Computed values

1. KCaAs in P4/nmm: DFT-PBEsol ⟨ε∞⟩ 5.918, static refractive index n(0) averaged over directions 2.433
2. MgCd2S3 in P3m1, -2% isotropic strain within the (0001) plane: r2SCAN+D3(BJ)-ATM ⟨ε∞⟩ 4.812, static refractive index n(0) averaged over directions 2.194
3. SnC in P42/mnm: r2SCAN+D3(BJ)-ATM (remark: doubtful) ⟨ε∞⟩ 8.792, static refractive index n(0) averaged over directions 2.965
4. YSc2In3TeS5 in Cm: DFT-PBEsol (remark: doubtful) ⟨ε∞⟩ 11.38, static refractive index n(0) averaged over directions 3.373
5. wurtzite BAs in P63mc: DFT (r2SCAN) ⟨ε∞⟩ 9.144, static refractive index n(0) averaged over directions 3.024; vs experiment: BAs (F-43m): refractive index = 3.02 (single crystal, at 778 nm, Brewster angle)
6. Mg2Zn2S3O in Cm: DFT-PBEsol ⟨ε∞⟩ 5.145, static refractive index n(0) averaged over directions 2.268
7. CsK2InCl6 in R-3: BLYP ⟨ε∞⟩ 2.421, static refractive index n(0) averaged over directions 1.556, linear birefringence (e-ray index minus o-ray index) 0.018
8. Ba4SnGe3O12 in P1: DFT (r2SCAN) ⟨ε∞⟩ 3.169, static refractive index n(0) averaged over directions 1.780
9. Mg3Cd3Se2Te4 in P3m1, (0001)-plane biaxial strain: +1%, cell clamped out of plane: DFT-PBEsol (remark: doubtful) ⟨ε∞⟩ 6.804, static refractive index n(0) averaged over directions 2.608
10. SrMg2As2O8 in R-3: DFT-PBEsol ⟨ε∞⟩ 3.279, static refractive index n(0) averaged over directions 1.811, linear birefringence (e-ray index minus o-ray index) -0.021
11. K4ZnBi2 in R-3m: DFT (r2SCAN) (remark: doubtful) ⟨ε∞⟩ 5.368, static refractive index n(0) averaged over directions 2.317
12. Rb2SeCl4Br2 in I4/mmm: DFT-PBEsol ⟨ε∞⟩ 3.938, static refractive index n(0) averaged over directions 1.984, linear birefringence (e-ray index minus o-ray index) 0.139